Crystal	Symmetry	Case	Theory	Volume per atom [Å3/atom]	expt.
PtAu₂	Cmcm	-	PET-OMat-S (machine-learned potential)	17.1	-
MgZnO₂	R3̄m	-1% biaxial strain in the (0001) plane	rigid-ion Morse (force field)	9.2	-
SiGe	Ama2	-2% uniaxial strain along [010]	GFN1-xTB (tight binding)	23.0	-
tetragonal zirconia	-	-	PBE	11.6	volume = 11.13 Å³/atom (diffraction)
NaMnTi3O8	Cm	-	PBE+U	11.6	-
Zr₅CuPb₃	P6₃/mcm	-1% biaxial strain in the (10-10) plane	PET-MAD-S 1.6 (machine-learned potential)	21.6	-
BiSbSe₃	R3m	-	SevenNet-l3i5+D3(BJ) (machine-learned potential)	27.0	-
PtNi	P3̄m1	-	SevenNet-l3i5 (machine-learned potential)	14.2	-
Ag₂ClBr	Imma	-	GFN1-xTB (tight binding)	23.5	-
La₃Ta₂N₃O₄	I4̄m2	-2.25% uniaxial strain along [110]	r2SCAN	14.0	-
MoTaS₄	P6̄m2	-	rev-vdW-DF2	18.6	-
CsNaCl2	Cmcm	-	PET-MAD-S 1.6 (machine-learned potential)	30.7	-
Zn₅SeTe₄	Imm2	-	Stillinger-Weber (force field)	27.2	-
HgZn₇S₆Te₂	P3m1	-	SevenNet-0 (machine-learned potential)	23.3	-
TiZrGeSi₃	C222	-	PBEsol	15.5	-
ZnNi₃O₄	R3̄m	-2% biaxial strain in the (0001) plane	PBEsol	8.8	-
Ag₉InSnBi	P3m1	-	PET-MAD-S 1.6 (machine-learned potential)	19.4	-
GaAlP2	Pmc21	+2.4% uniaxial strain along [001]	GFN1-xTB (tight binding)	22.3	-
cesium iodide (CsI)	Fm3̄m	-	SCAN	58.3	CsI (Pm-3m): volume = 47.62 Å³/atom (diffraction)
Be2Ge	Fm-3m	-	PET-OMAD-S (machine-learned potential)	12.7	-
B1 barium sulfide	-	-	WC	32.0	volume = 32.58 Å³/atom (diffraction)
In₅Sb₄Bi	Imm2	+1.5% biaxial strain in the (001) plane	PBEsol	35.7	-
L12 LuAl3	Pm-3m	-	LDA	17.3	-
Sn₂Ge₃SiN₈	Cm	+0.5% biaxial strain in the (001) plane	r2SCAN	10.8	-